DFT results

Within SevenNet-0 (machine-learned potential), cubic SrVO3 in Pm-3m (-0.5% biaxial strain in the (111) plane) is found to have a volume of 11.9 A^3/atom. Experimentally, unstrained SrVO3 (Pm-3m) has a volume of 11.32 Å³/atom (diffraction).
the La-Mn-Co compound LaMnCo in Imma ((001) in-plane biaxial strain of +1.5%) was studied in PET-OMat-S (machine-learned potential), where its elastic strain energy equals -0.203 meV per atom and its average of the two in-plane principal stresses (tension taken as positive) equals -0.110 GPa.
Within MACE-MPA-0 (machine-learned potential), orthorhombic tridymite (SiO₂) in C222₁ is found to have a volume of 15.8 A^3/atom. As measured, SiO2 (C2221) has a volume of 15.08 Å³/atom (diffraction).
Sb2VMoO8 in Pc was studied in r²SCAN, where its total magnetic moment per atom equals 0.25 μB per atom.